Simulation summary

According to optB86b-vdW, hexagonal InTe (P63/mmc, No. 194) has a cell volume per atom of 36 Å³ per atom. Experiment gives InTe (Fm-3m) a volume of 29.22 Å³/atom (diffraction).
At the r²SCAN+U level, rhombohedral Sc3VO6 (R-3, No. 148) shows a cell volume per atom of 12 Å³ per atom.
At the r²SCAN+rVV10 level, rhombohedral RbMg4P3 (R-3m, No. 166) shows a cell volume per atom of 24 Å³ per atom.
At the r2SCAN level, orthorhombic YCo2SiC (Cmcm, No. 63) shows a cell volume per atom of 13 Å³ per atom.